Computed values

Within DFT-HSE06, HfB2O5 (P21/c, monoclinic) is found to have an isotropic shear modulus of 147 GPa, an isotropic Young's modulus of 367 GPa, an isotropic Poisson's ratio of 0.245, an elastic constant C11 of 421 GPa, an elastic constant C12 of 146 GPa and an elastic constant C13 of 110 GPa.
Within MS2, lacunar spinel GaNb4S8 is found to have a formation energy of -1.10 eV/atom.
HgCdSBr (Cmmm, orthorhombic) was studied in r2SCAN+rVV10, where its formation energy equals -0.34 eV/atom.
theta-CuAl2 (I4/mcm) was studied in BEEF-vdW, where its bulk modulus equals 97 GPa. As measured, it has a bulk modulus of 117 GPa (powder, equation of state fit).
Within DFT-PBEsol, γ-Ge3N4 is found to have an elastic constant C33 of 378 GPa, an elastic constant C44 of 224 GPa and an elastic constant C66 of 224 GPa.
Within BEEF-vdW, fcc Cu is found to have a bulk modulus of 122 GPa. Experimentally, it has a bulk modulus of 137 GPa (fcc, 298 K).
Within BLYP, inverse spinel NiFe2O4 (Imma, orthorhombic) is found to have a lattice constant a of 5.959 Å, a lattice constant b of 5.993 Å and a lattice constant c of 8.386 Å.
Within LAK, CsLu7S11 (Cmce) is found to have a volume of 25.9 Å³/atom. When it is measured, the volume is 25.13 Å³/atom (293 K, diffraction).
W5Si3-type Cr5Si3 was studied in DFT-PBEsol, where its volume equals 11.4 Å³/atom. Experimentally, Cr5Si3 (I4/mcm) has a volume of 12.18 Å³/atom (diffraction).
Within BEEF-vdW, ZrB12 (Fm-3m, cubic) is found to have a lattice constant a of 7.402 Å. When ZrB12 (Fm-3m) is measured, a = 7.408 Å (cubic).
Cr2O3 (R-3c) was studied in BEEF-vdW, where its lattice constant a equals 4.993 Å and its lattice constant c equals 13.812 Å. Measurements on Cr2O3 (R-3c) find a = 4.959, c = 13.594 Å (rhombohedral).
Within PBE0, LiMgVO4 (Cmcm, orthorhombic) (remark: of the electrons alone, at long wavelengths) is found to have a refractive index of 1.80 and a birefringence of 0.0243.
Within SCAN, spinel ZnGa2O4 (Fd-3m, cubic) is found to have a volume of 10.3 Å³/atom.
chalcopyrite CdSiAs2 was studied in vdW-DF-cx, where its formation energy equals -0.09 eV/atom. Experimentally, it has a formation enthalpy of -74.5 kJ/mol.
Within DFT-PBE, rock salt ZrC (Fm-3m, cubic) is found to have a bulk modulus of 223 GPa. In the lab, it shows a bulk modulus of 220 GPa (single crystal, 298 K).
SrO2 (I4/mmm, tetragonal) was studied in PBE+D3, where its volume equals 14.0 Å³/atom. Measurements on it find a volume of 13.76 Å³/atom (diffraction).